At the PBEsol level, B3PAsSb (Cm) (remark: doubtful) shows a static dielectric constant of 10.9.
At the r2SCAN+D3(BJ)-ATM level, RbKNa2S2 (P4mm) shows a static dielectric constant of 7.7.
At the r2SCAN level, Cs2K2OIBr (I4mm) (on the lattice of Cs2Rb2OIBr) shows a static dielectric constant of 8.5.
According to PBEsol, KTaO3 (Cmmm) (remark: doubtful: two programs disagree under PBEsol) has a static dielectric constant of 82.9. When KTaO3 (cubic, Pm-3m) is measured, the static permittivity is 239 (300 K).
According to r2SCAN, Ba2LaTaO6 (R-3) (-3% (0001) biaxial strain, out-of-plane dimension fixed) has a static dielectric constant of 39.4. Experimentally, unstrained Ba(La0.5Ta0.5)O3 (alloy) has a static permittivity of 37 (ceramic, microwave).
According to PBEsol, CsBaCO3F (P-6m2) has a static dielectric constant of 9.0.
At the r2SCAN level, Rb2InScS4 (P-3m1) shows a static dielectric constant of 12.5.
At the r2SCAN level, Sr2AlNbO6 (Fm-3m) (-1% biaxial strain in the (110) plane) shows a static dielectric constant of 24.1. Measurements on unstrained Sr2AlNbO6 (Fm-3m) find a static permittivity of 18.7 (polycrystal, 90 K, capacitance bridge).
According to PBEsol, Ca3MgPAsI2 (Pm) has a static dielectric constant of 12.6.
According to r2SCAN, α-magnesium sesquicarbide (-3.6% (001) biaxial strain, out-of-plane dimension fixed) has a static dielectric constant of 9.3.
According to PBEsol, alpha-Al4SiC4 (ε_[11-20] = +0.75%, uniaxial) has a static dielectric constant of 15.9.
According to r2SCAN, ilmenite-type NaNbO3 (R-3) has a static dielectric constant of 14.1. Measurements on NaNbO3 (perovskite, Pbcm) find a static permittivity of 350.